Calculated properties

At the DFT (PBEsol) level, GaTiAg<sub>2</sub>O<sub>4</sub> (space group C2/m) shows a heat of formation of -1.65 eV atom⁻¹. Experimentally, unstrained PdMn (P4/mmm) has a volume of 14.84 Å³/atom (diffraction). At the SevenNet-0 (machine-learned potential) level, PdMn (space group P4/mmm) (+3% (001) biaxial strain) (remark: not the ground state; doubtful: it relaxed to a cell whose proportions differ from the given one's by over 8%) shows a volume of 15.3 Å³/atom. According to LAK, AlMn<sub>3</sub>Ta<sub>2</sub> (space group P4/mmm) has a net magnetization of 0.94 μB per atom. According to DFT (PBEsol), Sc<sub>5</sub>PBi<sub>4</sub> (space group Immm) has a density of states within about 0.2 eV of the Fermi energy of 0.251 states/eV per atom.